DFT results

orthorhombic W2S3Te [Imm2], (010) biaxial strain, ε = +1.2% by PBE+D3(BJ) → volume 19.7 Å³/atom
rutile SnO2 [P42/mnm] by rigid-ion Morse (force field) → volume 12.0 Å³/atom; vs experimental value: volume 11.91 Å³/atom (diffraction)
hexagonal HfZrN2 [P-6m2] by PBEsol → volume 11.6 Å³/atom
kesterite Ag2ZnSnTe4 by PBEsol → volume 31.2 Å³/atom
rhombohedral CuZn [R-3m] by MACE-MPA-0 (machine-learned potential) → volume 13.1 Å³/atom; vs experimental value: CuZn (Pm-3m): volume 12.77 Å³/atom (diffraction)
monoclinic Bi4S3Te3 [C2/m] by optB88-vdW → volume 32.8 Å³/atom
cubic ThPdSn [F-43m] by PBEsol → volume 25.2 Å³/atom
wurtzite InP [P6_3mc], (0001) biaxial strain, ε = +1% by GFN1-xTB (tight binding) → volume 27.1 Å³/atom; vs experimental value: unstrained InP (F-43m): volume 25.03 Å³/atom (diffraction)